DFT results

Calculations on B19 WIr (space group Pmma) with GGA-PBEsol yield a mean atomic volume of 14.7 Å^3/atom. In the lab, WIr (Pmma) shows a volume of 14.78 Å³/atom (diffraction).